According to DFT (PBEsol), AlAs3GaIn [#8] (under uniaxial strain of +0.5% in the [001] direction) has a volume of 24.5 Å³/atom.
At the SevenNet-l3i5 (machine-learned potential) level, Au3Zn [#221] shows a volume of 17.2 Å³/atom. In experiments on Au3Zn (Cmce), the volume is 16.26 Å³/atom (diffraction).